Computed values

When the (11-20) face of Cd₅STe₄ (R3m) (thickness t = 9.2 Å) is calculated with DFT-PBE, the E_vac − E_CBM is 4.1 eV. We ran DFT-r2SCAN on a neutral tantalum interstitial in TaAsO₅ (P4/nmm) (supercell size: 28 atoms, reference: pure elements) (remark: doubtful: it includes the strain energy of another functional's geometry) and found that its formation energy E_f is 0.0 eV. In the lab, CdTe (F-43m) shows a = 6.481 Å (zincblende, 298 K) and a density of 5.86 g/cm³ (cubic). When zincblende cadmium(II) telluride (F-43m) is calculated with DFT-PBE, the a-axis lattice constant is 6.595 Å, the mass per unit volume is 5.558 g/cm^3, the mean nearest-neighbour (NN) spacing is 2.856 Å and the average nearest-neighbor distance around Cd (CN = 4) is 2.856 Å. When the (1 0 0) face of orthorhombic TiNiSi (thickness t = 6.2 Å) is calculated with DFT-PBE, the average DOS within approximately ±0.2 eV of the Fermi level is 0.851 states/eV per atom. In the lab, ZrNI (R-3m) shows a = 3.718, c = 31.381 Å (single crystal, single-crystal X-ray diffraction). In the lab, ZrNI (FeOCl type, Pmmn) shows a density of 5.31 g/cm³ (X-ray density, X-ray powder diffraction). When zirconium nitride iodide (R-3m) is calculated with PBE+D3(BJ), the a-axis lattice constant is 3.707 Å, the cell length c is 31.21 Å, the mass per unit volume is 6.227 g/cm^3, the mean nearest-neighbour (NN) spacing is 2.456 Å and the mean interlayer distance is 10.40 Å. When the (10-10) face of β-cuprous chloride (thickness t = 9.7 Å) is calculated with DFT-PBE, the E_vac − E_CBM is 4.1 eV. When the (11-20) face of CdZnSeTe (R3m) (thickness t = 8.6 Å) is calculated with PET-OMat-S (machine-learned potential), the surface energy is 0.2 J m-2. We ran DFT-PBE on the (0 0 1) face of monoclinic hafnium dioxide (thickness t = 7.8 Å) (remark: doubtful: it includes the strain energy of another functional's geometry) and found that its surface energy is 1.3 J m-2. When an isolated sheet of Pb₂SO is calculated with DFT-PBEsol, the valence band maximum below the vacuum level is 4.3 eV. We ran HSE06@PBE on the (010) surface of GeC5Si2 (Cm) (6.0 Å film) and found that its E_vac − E_CBM is 4.5 eV. When a titanium-for-tantalum substitution (site 2 of 2) in YLuTa₂O₈ (P2) (substitution level 1/4) is calculated with DFT-r2SCAN, the net spin magnetic moment per cell is 1 μB and the highest spin moment of any atom is 0.128 μB. When Cd₂Sn₃O₈ (C2/m) is calculated with DFT-PBEsol (remark: doubtful: it includes the strain energy of another functional's geometry), the E_f is -1.5 eV atom⁻¹. We ran DFT-PBE on the (1 0 0) face of LiP₅ (Pna2₁) (thickness t = 5.3 Å) and found that its valence band maximum below the vacuum level is 4.6 eV. We ran DFT-r2SCAN on WGeSi (Ibam) and found that its theoretical bandgap is 0.0 eV. We ran DFT-PBE on a neutral vacant lead site (site 2 of 3) in Pb₃Sn₂S₃Se₂ (Cm) (cell size N_atoms = 30) and found that its theoretical energy separation between the highest filled and lowest empty states is 0.000 eV. When the (11-20) surface of CoPd (R-3m) (8.0 Å film) is calculated with DFT (LDA), the magnetic moment per atom is 1.1 μB/atom.